HSE06 run on Na2TlPS4 (space group I-42m) (remark: doubtful) finished: hole mass (harmonic mean over directions) = 0.716 m_e
GLLB-SC run on ZnCdSSe (space group Cm, #8), -0.5% isotropic strain within the (001) plane finished: calculated smallest direct gap = 2.115 eV [lab value: Cd0.5Zn0.5S0.5Se0.5 (wurtzite, P63mc): band gap 2.45 eV (film, 300 K, optical transmission)]
MACE-MPA-0 (machine-learned potential) run on InCrO2 (space group R-3m, #166) (remark: without LO-TO splitting) finished: highest zone-center phonon = 571 cm-1
LC-ωPBE run on SrBaSSe (space group R3m, #160) finished: volume = 31.4 Å³/atom